Calculated properties

According to MACE-MPA-0 (machine-learned potential), Ag2PdSn (Pm) has a cell volume per atom of 18.4 Å3/atom. According to MACE-MPA-0 (machine-learned potential), N3Ta5Ti (Cm) has a cell volume per atom of 13.3 Å3/atom. At the PET-OMAD-S (machine-learned potential) level, GeSi2C3 (C2/m) shows a cell volume per atom of 11.6 Å3/atom. At the PET-OMAD-S+D3(BJ) (machine-learned potential) level, Al4Te2SeS (Cm) shows a cell volume per atom of 25.3 Å3/atom. According to PET-MAD-S 1.6 (machine-learned potential), Ge4TeSe3 (R3m) (+3.6% uniaxial strain along [0001]) (remark: doubtful: it relaxed to a cell whose proportions differ from the given one's by over 8%) has a cell volume per atom of 25.8 Å3/atom. According to PET-OMAD-S (machine-learned potential), MnV3 (Cmmm) (+2.4% uniaxial strain along [001]) has a cell volume per atom of 12.2 Å3/atom. When unstrained Na2S (Fm-3m) is measured, the volume is 23.39 Å³/atom (diffraction). According to LDA, antifluorite sodium sulfide (-1.6% biaxial strain in the (001) plane) has a cell volume per atom of 21.3 Å3/atom. According to PET-OMat-S (machine-learned potential), Ge2MoNbSi2 (Pm) (-0.75% biaxial strain in the (001) plane) has a cell volume per atom of 15.6 Å3/atom. As measured, ZrC (Fm-3m) at ambient pressure has a volume of 12.98 Å³/atom (298 K, diffraction). According to PET-MAD-S 1.6 (machine-learned potential), ZrC (P63/mmc) (at 10 GPa) has a cell volume per atom of 12.5 Å3/atom. According to revPBE+D3(BJ), rubidium hexaiodotellurate (Rb2TeI6) (Fm-3m) has a cell volume per atom of 43.3 Å3/atom. At the PET-OMat-S (machine-learned potential) level, Ge2IrNi (Pmc2_1) shows a cell volume per atom of 14.8 Å3/atom. According to LDA, HgSe6Zn5 (Pm) (-1% biaxial strain in the (001) plane) has a cell volume per atom of 22.5 Å3/atom. According to PBE, C6Si5Ta (P3m1) (+3% biaxial strain in the (0001) plane) has a cell volume per atom of 11.8 Å3/atom. At the LDA level, Cr3Ge (Pm-3m) shows a cell volume per atom of 11.5 Å3/atom. At the PBE level, PbGe7 (P3m1) (+1.2% uniaxial strain along [1-100]) shows a cell volume per atom of 26.3 Å3/atom. Measurements on V3S4 (C2/m) find a volume of 15.62 Å³/atom (diffraction). According to PBE, trivanadium tetrasulfide (V3S4) (C2/m) (no spin) has a cell volume per atom of 15.2 Å3/atom. At the r2SCAN level, ordered Sn0.5Si0.5O2 (F-43m) shows a cell volume per atom of 22.1 Å3/atom. At the MACE-MPA-0 (machine-learned potential) level, InLiS (P4/mmm) shows a cell volume per atom of 22.6 Å3/atom. At the CHGNet 0.3.0+D3(BJ) (machine-learned potential) level, Cs2InSbBr6 (Fm-3m) shows a cell volume per atom of 39.1 Å3/atom. Experimentally, Au2P2Pb (Cmcm) has a volume of 20.64 Å³/atom (diffraction). According to PET-OMAD-S (machine-learned potential), Au2P2Pb (Cmcm) has a cell volume per atom of 20.6 Å3/atom. In the lab, La3Sn (Pm-3m) shows a volume of 33.65 Å³/atom (diffraction). At the PET-OMat-S (machine-learned potential) level, La3Sn (Pm-3m) shows a cell volume per atom of 32.0 Å3/atom. Experimentally, Mg2Sn (Fm-3m) has a volume of 25.80 Å³/atom (diffraction). At the PBE level, cubic magnesium stannide shows a cell volume per atom of 26.3 Å3/atom. Experimentally, unstrained WN (P-6m2) has a volume of 10.23 Å³/atom (diffraction). At the PBE level, WN (I4/mmm) (+2.4% biaxial strain in the (001) plane) shows a cell volume per atom of 12.5 Å3/atom. At the LDA level, In2AlAs3 (P3m1) shows a cell volume per atom of 25.5 Å3/atom. According to PBEsol, CrReS6 (P4/m) (at 10 GPa) has a cell volume per atom of 17.6 Å3/atom. According to PET-OMat-S (machine-learned potential), C4Hf2NbTi (C2/m) (+0.8% biaxial strain in the (100) plane) has a cell volume per atom of 11.8 Å3/atom. At the SevenNet-l3i5 (machine-learned potential) level, CoFeNi (P3m1) (+1.5% uniaxial strain along [0001]) shows a cell volume per atom of 10.9 Å3/atom. Measurements on Te (P3221) find a volume of 33.77 Å³/atom (diffraction). According to WC, tellurium (Te) (C2/m) (remark: doubtful: it relaxed to a cell whose proportions differ from the given one's by over 8%) has a cell volume per atom of 31.8 Å3/atom. According to PBEsol, Co2O4PdPt (C2/m) has a cell volume per atom of 10.1 Å3/atom. Experimentally, SrS (Fm-3m) has a volume of 27.27 Å³/atom (diffraction). At the LAK level, NaCl-type strontium sulfide shows a cell volume per atom of 28.1 Å3/atom. At the r2SCAN level, CO4Si (P321) shows a cell volume per atom of 11.3 Å3/atom. When Ir (Fm-3m) is measured, the volume is 14.15 Å³/atom (diffraction). At the r2SCAN level, fcc iridium shows a cell volume per atom of 14.3 Å3/atom.